PBEsol predicts that Co3Ru in R-3m, No. 166 has an a of 2.535 Å, a c of 24.23 Å, a calculated density of 10.27 g/cm^3, an average nearest-neighbor distance of 2.460 Å, a shortest bond length from Co to its first coordination sphere of 2.435 Å and a longest Co–neighbour distance in the first coordination sphere of 2.553 Å. PBE gives AlIn3O6 in R3, No. 146 an a of 5.384 Å, a c of 14.25 Å, a calculated density of 6.509 g/cm^3, an average nearest-neighbor distance of 2.018 Å, a shortest bond length from Al to its first coordination sphere of 1.939 Å and a longest Al–neighbour distance in the first coordination sphere of 2.007 Å. LDA gives HgCs2F4 in I4/mmm, No. 139 (under biaxial strain of +1.5% in the (001) plane) an a of 4.605 Å, a c of 13.85 Å, a calculated density of 6.131 g/cm^3, an average nearest-neighbor distance of 2.391 Å, a shortest bond length from Cs to its first coordination sphere of 2.790 Å and a longest Cs–neighbour distance in the first coordination sphere of 3.265 Å. In experiments on unstrained HgCs2F4 (I4/mmm), a = 4.625 Å (single crystal, single-crystal diffraction). PBE+D3(BJ) gives ReTiS3Se in P3m1, No. 156 (at a pressure of 1.5 GPa) an a of 3.272 Å, a c of 11.56 Å, a calculated density of 6.338 g/cm^3, an average nearest-neighbor distance of 2.415 Å, a shortest bond length from S to its first coordination sphere of 2.388 Å and a longest S–neighbour distance in the first coordination sphere of 2.395 Å. PBEsol predicts that post-perovskite IrCaO3 (under biaxial strain of +1.6% in the (001) plane) has an a of 3.227 Å, a lattice parameter b of 9.835 Å, a c of 7.191 Å, a calculated density of 8.158 g/cm^3, an average nearest-neighbor distance of 2.072 Å and a shortest bond length from O to its first coordination sphere of 1.965 Å. Experimentally, IrCaO3 (Cmcm) has a = 3.135, b = 9.877, c = 7.296 Å (100 K, diffraction, on the paper's own axes). PBEsol gives MAX-phase GaMo2C (-1.6% [1-100] uniaxial strain) an a of 2.999 Å, a c of 13.19 Å, a calculated density of 8.777 g/cm^3, an average nearest-neighbor distance of 2.254 Å, a shortest bond length from Ga to its first coordination sphere of 2.736 Å and a longest Ga–neighbour distance in the first coordination sphere of 3.035 Å. In the lab, unstrained GaMo2C (P63/mmc) shows a = 3.01, c = 13.18 Å (powder) and a density of 8.79 g/cm³ (theoretical density from lattice parameters). PBEsol predicts that Nb2Zr4C3N3 in P-3m1, No. 164 (+2.4% [11-20] uniaxial strain) has an a of 3.222 Å, a c of 15.64 Å, a calculated density of 7.322 g/cm^3, an average nearest-neighbor distance of 2.252 Å, a shortest bond length from C to its first coordination sphere of 2.212 Å and a longest C–neighbour distance in the first coordination sphere of 2.304 Å. PBEsol gives NiCoRuSi6 in P3m1, No. 156 an a of 3.818 Å, a c of 9.588 Å, a calculated density of 5.311 g/cm^3 and an average nearest-neighbor distance of 2.318 Å. PBEsol predicts that AlInSc3N5 in I4mm, No. 107 (under biaxial strain of +1% in the (110) plane) has an a of 3.156 Å, a c of 22.45 Å, a calculated density of 5.149 g/cm^3, an average nearest-neighbor distance of 2.132 Å, a shortest bond length from N to its first coordination sphere of 2.034 Å and a longest N–neighbour distance in the first coordination sphere of 2.460 Å. PBE gives NiCo2Ir in P3m1, No. 156 an a of 2.616 Å, a c of 16.37 Å, a calculated density of 12.62 g/cm^3 and an average nearest-neighbor distance of 2.499 Å. PBEsol gives Pd2GeSi in P2_1, No. 4 (under biaxial strain of -2.4% in the (001) plane) an a of 4.843 Å, a lattice parameter b of 4.606 Å, a c of 5.390 Å, a calculated density of 8.696 g/cm^3, an average nearest-neighbor distance of 2.460 Å and a shortest bond length from Pd to its first coordination sphere of 2.403 Å. PBEsol gives NbTiSiGe in Pmmm, No. 47 an a of 3.577 Å, a lattice parameter b of 4.590 Å, a c of 7.544 Å, a calculated density of 6.474 g/cm^3 and an average nearest-neighbor distance of 2.581 Å. r²SCAN gives ZnCd3Pb2Se6 in P4/mmm, No. 123 an a of 4.165 Å, a c of 17.05 Å, a calculated density of 7.249 g/cm^3, an average nearest-neighbor distance of 2.769 Å, a shortest bond length from Pb to its first coordination sphere of 2.945 Å and a longest Pb–neighbour distance in the first coordination sphere of 3.018 Å. PBEsol predicts that Al7YN8 in P4/mmm, No. 123 has an a of 3.015 Å, a c of 16.43 Å, a calculated density of 4.333 g/cm^3, an average nearest-neighbor distance of 1.982 Å, a shortest bond length from Al to its first coordination sphere of 1.954 Å and a longest Al–neighbour distance in the first coordination sphere of 2.323 Å. PBEsol predicts that Ru2SrBaO6 in Fm-3m, No. 225 (under biaxial strain of -1.5% in the (111) plane) has an a of 7.856 Å, a calculated density of 7.171 g/cm^3, an average nearest-neighbor distance of 2.121 Å, a shortest bond length from O to its first coordination sphere of 1.964 Å, a longest O–neighbour distance in the first coordination sphere of 1.964 Å and a strain perpendicular to the (111) plane of 1.344 %. PBEsol predicts that Ni4ZrAs2 in P4_2/mnm, No. 136 (under biaxial strain of -1% in the (001) plane) has an a of 6.922 Å, a c of 3.756 Å, a calculated density of 8.781 g/cm^3, an average nearest-neighbor distance of 2.385 Å, a shortest bond length from Zr to its first coordination sphere of 2.771 Å and a longest Zr–neighbour distance in the first coordination sphere of 3.112 Å.